Simulation summary

According to PBE0@PBE, the (001) surface of Mg3Zn2O5 (Immm) (22.7 Å film) has a calculated lowest direct band-gap energy E_dir of 3.648 eV.

At the HSE06@PBE level, the (100) surface plane of CdZn₂S₂Se (I4̄m2, #119) (5.9 Å thick) shows a calculated lowest direct band-gap energy E_dir of 2.812 eV.

According to HSE06@PBE, the (11-20) surface of wurtzite GaP (P63mc) (3.9 Å film) has a calculated lowest direct band-gap energy E_dir of 2.800 eV. When GaP (P63mc) is measured, the band gap is 2.19 eV (nanostructure, film, 10 K, photoluminescence excitation).

At the PBE+D4 level, the (112̄0) surface plane of gallium aluminum arsenide (GaAlAs₂) (P3m1, #156) (6.0 Å thick) shows a calculated lowest direct band-gap energy E_dir of 1.286 eV.